Simulation summary

crystal, symmetry, system, experiment, method, result
tetragonal Sr5Tl3, I4/mcm, -, -, r2SCAN, heat of formation -0.4 eV per atom
skutterudite TbRu4P12, -, -, -, r2SCAN, V/N 15 Å³ per atom
chalcopyrite CuBSe2, I-42d, Be substitutional on B (BeB), -, derived from HSE06 and from a hydrogen-like model (on r²SCAN's band mass), "energy distance of the dopant acceptor level from the valence or conduction band edge, whichever is closer 0.07 eV"
zinc-blende aluminum nitride, -, -, AlN (P63mc): volume = 10.43 Å³/atom (diffraction), r²SCAN+rVV10, V/N 10 Å³ per atom